{"formula": "tetragonal GaAgS2", "case": "under biaxial strain of +1.2% in the (100) plane", "xc": "DFT-PBEsol", "strong-absorption onset (α = 10 μm⁻¹) [eV]": 2.406, "reflectivity at 589 nm [%]": 26.84, "index of refraction at 589 nm": 3.119, "imaginary part of the refractive index at 589 nm": 0.297, "index of refraction at 193 nm": 2.418, "imaginary part of the refractive index at 193 nm": 1.895, "measured": "unstrained GaAgS2 (chalcopyrite, I-42d): refractive index = 2.32"}
{"formula": "VGaO4", "sg": "I4_1/amd, No. 141", "xc": "N12-SX", "strong-absorption onset (α = 10 μm⁻¹) [eV]": 4.965, "reflectivity at 589 nm [%]": 13.34, "index of refraction at 589 nm": 2.151, "imaginary part of the refractive index at 589 nm": 0.000, "index of refraction at 193 nm": 2.400, "imaginary part of the refractive index at 193 nm": 0.955}
{"formula": "HfCdSi2O7", "sg": "C2, No. 5", "xc": "LAK", "strong-absorption onset (α = 10 μm⁻¹) [eV]": 5.734, "reflectivity at 589 nm [%]": 7.993, "index of refraction at 589 nm": 1.788, "imaginary part of the refractive index at 589 nm": 0.000, "index of refraction at 193 nm": 2.246, "imaginary part of the refractive index at 193 nm": 0.370}
{"formula": "CdO", "sg": "R3m, No. 160", "xc": "hybrid DFT (HSE06)", "remark": "doubtful: the result may have an error that comes from the set-up or the analysis", "strong-absorption onset (α = 10 μm⁻¹) [eV]": 1.615, "reflectivity at 589 nm [%]": 16.05, "index of refraction at 589 nm": 2.101, "imaginary part of the refractive index at 589 nm": 0.627, "measured": "CdO (phase not stated): refractive index = 2.49 (lithium light)"}
{"formula": "In2BiLaO6", "sg": "Pmn2_1, No. 31", "xc": "DFT (r2SCAN)", "strong-absorption onset (α = 10 μm⁻¹) [eV]": 3.839, "reflectivity at 589 nm [%]": 16.27, "index of refraction at 589 nm": 2.352, "imaginary part of the refractive index at 589 nm": 0.000, "index of refraction at 193 nm": 2.254, "imaginary part of the refractive index at 193 nm": 1.391}
{"formula": "BeCaO2", "sg": "I-42d", "xc": "DFT (LDA)", "strong-absorption onset (α = 10 μm⁻¹) [eV]": 5.717, "reflectivity at 589 nm [%]": 10.83, "index of refraction at 589 nm": 1.981, "imaginary part of the refractive index at 589 nm": 0.000, "index of refraction at 193 nm": 2.552, "imaginary part of the refractive index at 193 nm": 0.651}
{"formula": "TiHfSr2O6", "sg": "P4/mmm, No. 123", "case": "external pressure of 2.5 GPa", "xc": "hybrid DFT (HSE06)", "strong-absorption onset (α = 10 μm⁻¹) [eV]": 4.794, "reflectivity at 589 nm [%]": 12.14, "index of refraction at 589 nm": 2.070, "imaginary part of the refractive index at 589 nm": 0.000, "index of refraction at 193 nm": 1.927, "imaginary part of the refractive index at 193 nm": 0.704}
{"formula": "CuGaO2", "sg": "Pna21", "case": "-2.4% uniaxial strain along [001], other dimensions held", "xc": "mBEEF", "strong-absorption onset (α = 10 μm⁻¹) [eV]": 2.303, "reflectivity at 589 nm [%]": 15.52, "index of refraction at 589 nm": 2.198, "imaginary part of the refractive index at 589 nm": 0.424, "index of refraction at 193 nm": 1.896, "imaginary part of the refractive index at 193 nm": 0.655}
{"formula": "As4SiS8", "sg": "F-43m, No. 216", "case": "external pressure of 4.5 GPa", "xc": "DFT (r2SCAN)", "strong-absorption onset (α = 10 μm⁻¹) [eV]": 2.111, "reflectivity at 589 nm [%]": 41.92, "index of refraction at 589 nm": 4.627, "imaginary part of the refractive index at 589 nm": 0.447, "index of refraction at 193 nm": 1.639, "imaginary part of the refractive index at 193 nm": 2.228}
{"formula": "KCsSF6", "sg": "P312, No. 149", "case": "keeping the CsKSeF6 lattice", "xc": "hybrid DFT (HSE06)", "strong-absorption onset (α = 10 μm⁻¹) [eV]": 5.321, "reflectivity at 589 nm [%]": 3.874, "index of refraction at 589 nm": 1.490, "imaginary part of the refractive index at 589 nm": 0.000, "index of refraction at 193 nm": 0.927, "imaginary part of the refractive index at 193 nm": 0.007}
{"formula": "γ-Ge3N4", "case": "-2.4% (110) biaxial strain, out-of-plane dimension fixed", "xc": "mBJ", "strong-absorption onset (α = 10 μm⁻¹) [eV]": 5.678, "reflectivity at 589 nm [%]": 15.18, "index of refraction at 589 nm": 2.276, "imaginary part of the refractive index at 589 nm": 0.000, "index of refraction at 193 nm": 2.942, "imaginary part of the refractive index at 193 nm": 0.393, "measured": "unstrained Ge3N4 (Fd-3m): refractive index = 2.4 (Brillouin scattering combined with laser ultrasonics)"}
{"formula": "In2Al3AuSe8", "sg": "P-4, No. 81", "case": "keeping the AgAl3In2Se8 lattice", "xc": "mBJ", "strong-absorption onset (α = 10 μm⁻¹) [eV]": 2.965, "reflectivity at 589 nm [%]": 20.80, "index of refraction at 589 nm": 2.666, "imaginary part of the refractive index at 589 nm": 0.159, "index of refraction at 193 nm": 2.523, "imaginary part of the refractive index at 193 nm": 1.692}
{"formula": "beta-AlAgO2", "case": "+1% (001) biaxial strain, out-of-plane dimension fixed", "xc": "hybrid DFT (HSE06)", "strong-absorption onset (α = 10 μm⁻¹) [eV]": 4.953, "reflectivity at 589 nm [%]": 9.320, "index of refraction at 589 nm": 1.879, "imaginary part of the refractive index at 589 nm": 0.000, "index of refraction at 193 nm": 2.074, "imaginary part of the refractive index at 193 nm": 0.517}
{"formula": "BiInCsH", "sg": "P3m1, No. 156", "xc": "r2SCAN+rVV10", "strong-absorption onset (α = 10 μm⁻¹) [eV]": 1.611, "reflectivity at 589 nm [%]": 30.98, "index of refraction at 589 nm": 3.356, "imaginary part of the refractive index at 589 nm": 0.687, "index of refraction at 193 nm": 0.836, "imaginary part of the refractive index at 193 nm": 1.738}
{"formula": "PbSn3O8", "sg": "Pm, No. 6", "case": "under biaxial strain of +1% in the (001) plane", "xc": "DFT (r2SCAN)", "strong-absorption onset (α = 10 μm⁻¹) [eV]": 2.606, "reflectivity at 589 nm [%]": 18.13, "index of refraction at 589 nm": 2.451, "imaginary part of the refractive index at 589 nm": 0.255, "index of refraction at 193 nm": 1.952, "imaginary part of the refractive index at 193 nm": 0.660}
{"formula": "AlSc2CuO5", "sg": "P3m1, No. 156", "xc": "AK13", "strong-absorption onset (α = 10 μm⁻¹) [eV]": 3.958, "reflectivity at 589 nm [%]": 12.62, "index of refraction at 589 nm": 2.093, "imaginary part of the refractive index at 589 nm": 0.120, "index of refraction at 193 nm": 2.566, "imaginary part of the refractive index at 193 nm": 1.260}
{"formula": "Al5InP2As4", "sg": "P3m1, No. 156", "case": "under biaxial strain of -1% in the (0001) plane", "xc": "DFT-PBEsol", "strong-absorption onset (α = 10 μm⁻¹) [eV]": 2.509, "reflectivity at 589 nm [%]": 33.75, "index of refraction at 589 nm": 3.769, "imaginary part of the refractive index at 589 nm": 0.114, "index of refraction at 193 nm": 1.202, "imaginary part of the refractive index at 193 nm": 2.652}
{"formula": "ScSnIO6", "sg": "P312", "xc": "DFT (LDA)", "strong-absorption onset (α = 10 μm⁻¹) [eV]": 2.075, "reflectivity at 589 nm [%]": 26.82, "index of refraction at 589 nm": 3.056, "imaginary part of the refractive index at 589 nm": 0.504, "index of refraction at 193 nm": 1.991, "imaginary part of the refractive index at 193 nm": 2.027}
{"formula": "AgKC2", "sg": "P4_2/mmc, No. 131", "xc": "DFT (r2SCAN)", "strong-absorption onset (α = 10 μm⁻¹) [eV]": 3.205, "reflectivity at 589 nm [%]": 12.13, "index of refraction at 589 nm": 2.069, "imaginary part of the refractive index at 589 nm": 0.000, "index of refraction at 193 nm": 1.532, "imaginary part of the refractive index at 193 nm": 0.594}
{"formula": "ilmenite-type SnCaO3", "xc": "hybrid DFT (HSE06)", "strong-absorption onset (α = 10 μm⁻¹) [eV]": 5.343, "reflectivity at 589 nm [%]": 8.827, "index of refraction at 589 nm": 1.845, "imaginary part of the refractive index at 589 nm": 0.000, "index of refraction at 193 nm": 2.200, "imaginary part of the refractive index at 193 nm": 0.332}
{"formula": "CuAu-type InCuS2", "case": "-1% [110] uniaxial strain", "xc": "DFT (r2SCAN)", "strong-absorption onset (α = 10 μm⁻¹) [eV]": 1.942, "reflectivity at 589 nm [%]": 26.21, "index of refraction at 589 nm": 2.937, "imaginary part of the refractive index at 589 nm": 0.648, "index of refraction at 193 nm": 2.148, "imaginary part of the refractive index at 193 nm": 2.022, "measured": "unstrained InCuS2 (chalcopyrite, I-42d): refractive index = 2.6"}
{"formula": "Tl2MgSiTeSe3", "sg": "Cm, No. 8", "xc": "DFT (r2SCAN)", "strong-absorption onset (α = 10 μm⁻¹) [eV]": 2.566, "reflectivity at 589 nm [%]": 28.02, "index of refraction at 589 nm": 3.229, "imaginary part of the refractive index at 589 nm": 0.245, "index of refraction at 193 nm": 1.719, "imaginary part of the refractive index at 193 nm": 2.047}
{"formula": "CdZnNaKSbAs", "sg": "P3m1, No. 156", "xc": "DFT-PBEsol", "strong-absorption onset (α = 10 μm⁻¹) [eV]": 1.692, "reflectivity at 589 nm [%]": 41.54, "index of refraction at 589 nm": 4.178, "imaginary part of the refractive index at 589 nm": 1.334, "index of refraction at 193 nm": 1.207, "imaginary part of the refractive index at 193 nm": 1.925}
{"formula": "orthorhombic perovskite AlScO3", "xc": "DFT (r2SCAN)", "strong-absorption onset (α = 10 μm⁻¹) [eV]": 5.723, "reflectivity at 589 nm [%]": 11.89, "index of refraction at 589 nm": 2.053, "imaginary part of the refractive index at 589 nm": 0.000, "index of refraction at 193 nm": 2.888, "imaginary part of the refractive index at 193 nm": 0.996}
{"formula": "MoSr3O6", "sg": "C2/m, No. 12", "case": "external pressure of 10 GPa", "xc": "mBEEF", "strong-absorption onset (α = 10 μm⁻¹) [eV]": 3.398, "reflectivity at 589 nm [%]": 15.42, "index of refraction at 589 nm": 2.293, "imaginary part of the refractive index at 589 nm": 0.000, "index of refraction at 193 nm": 1.697, "imaginary part of the refractive index at 193 nm": 0.041}
{"formula": "LaLi3As2", "sg": "P-3m1, No. 164", "xc": "M06-SX", "strong-absorption onset (α = 10 μm⁻¹) [eV]": 1.732, "reflectivity at 589 nm [%]": 35.05, "index of refraction at 589 nm": 3.676, "imaginary part of the refractive index at 589 nm": 0.881, "index of refraction at 193 nm": 1.753, "imaginary part of the refractive index at 193 nm": 2.339}
{"formula": "HgAg2SiS4", "sg": "Pmn2_1, No. 31", "case": "under biaxial strain of -1.5% in the (001) plane", "xc": "GW (G0W0 from PBEsol)", "strong-absorption onset (α = 10 μm⁻¹) [eV]": 2.800, "reflectivity at 589 nm [%]": 22.95, "index of refraction at 589 nm": 2.832, "imaginary part of the refractive index at 589 nm": 0.135, "index of refraction at 193 nm": 2.349, "imaginary part of the refractive index at 193 nm": 1.494}
{"formula": "Al4CO4", "sg": "Cmc21", "case": "+1% uniaxial strain along [100]", "xc": "v2-sregTM", "strong-absorption onset (α = 10 μm⁻¹) [eV]": 5.192, "reflectivity at 589 nm [%]": 9.368, "index of refraction at 589 nm": 1.882, "imaginary part of the refractive index at 589 nm": 0.000, "index of refraction at 193 nm": 2.392, "imaginary part of the refractive index at 193 nm": 0.786, "measured": "unstrained Al4CO4 (orthorhombic): refractive index = 1.985 (at 589 nm, least principal value)"}
{"formula": "Pb4SSe2Te", "sg": "Cccm, No. 66", "xc": "mTASK", "strong-absorption onset (α = 10 μm⁻¹) [eV]": 2.313, "reflectivity at 589 nm [%]": 39.83, "index of refraction at 589 nm": 4.412, "index of refraction at 193 nm": 0.727, "imaginary part of the refractive index at 193 nm": 1.858}
{"formula": "ZnPb2Ge2O7", "sg": "P-42_1m, No. 113", "xc": "DFT-PBEsol", "strong-absorption onset (α = 10 μm⁻¹) [eV]": 3.626, "reflectivity at 589 nm [%]": 15.31, "index of refraction at 589 nm": 2.285, "imaginary part of the refractive index at 589 nm": 0.000, "index of refraction at 193 nm": 1.885, "imaginary part of the refractive index at 193 nm": 1.071}
{"formula": "Zn3Sn2MgO6", "sg": "P4mm, No. 99", "xc": "SG4", "strong-absorption onset (α = 10 μm⁻¹) [eV]": 2.358, "reflectivity at 589 nm [%]": 22.35, "index of refraction at 589 nm": 2.760, "imaginary part of the refractive index at 589 nm": 0.284, "index of refraction at 193 nm": 1.762, "imaginary part of the refractive index at 193 nm": 1.254}
{"formula": "BaGe3Te4", "sg": "Pm, No. 6", "xc": "r2SCAN-L", "strong-absorption onset (α = 10 μm⁻¹) [eV]": 1.343, "reflectivity at 589 nm [%]": 43.32, "index of refraction at 589 nm": 4.124, "imaginary part of the refractive index at 589 nm": 1.688, "index of refraction at 193 nm": 1.095, "imaginary part of the refractive index at 193 nm": 1.712}